- LaPtNiIn$_2$ (P4/nmm), in the LaPtPdIn$_2$ lattice: DFT (PBEsol) calculated band gap 0.00 eV
- Ti$_8$Rh (I4/mmm): MACE-MPA-0 (machine-learned potential) ΔE$_f$ -0.16 eV per atom
- Co$_2$PtCu$_4$ (Imm2): EAM (force field) wavenumber of the lowest-lying optical phonon at the Brillouin zone centre (negative if imaginary) 51.91 cm-1
- BeZn3TeS3 (Amm2): DFT (PBEsol) static dielectric constant ε$_0$ 9.4
- Cu$_2$Al$_9$ (P2$_1$/c): MN12-SX density of electronic states g(E) within roughly 0.4 eV on either side of the Fermi level 0.289 states/eV per atom
- ZnTiN2 (Pna21): hybrid DFT (HSE06) calculated band gap 3.53 eV
- MoS3 (Pnma), +2.4% biaxial strain in the (001) plane, other dimensions held: rev-vdW-DF2 electron band mass 1.21 m_e
- Tl2VSCl5 (I4mm), +1% biaxial strain in the (001) plane: hybrid DFT (HSE06) volume per atom 26.9 A^3/atom
- SrMnHgGa$_2$ (P4/mmm): PBEsol+SOC magnetic moment per atom 0.17 μ_B/atom
- B$_3$Al$_5$As$_3$P$_5$ (R3m): DFT (PBEsol) directionally averaged hole effective mass (harmonic mean) 0.364 m_e
- TaNb$_5$P$_6$ (Amm2), biaxial ε$_∥$ = -3%, (100) plane: SCAN density of electronic states g(E) within roughly 0.4 eV on either side of the Fermi level 0.226 states/eV per atom
- TiTe$_2$ (P6$_3$mc): r²SCAN+D3(BJ) volume per atom 27.5 A^3/atom [measured: TiTe2 (P-3m1): volume 26.76 Å³/atom (diffraction)]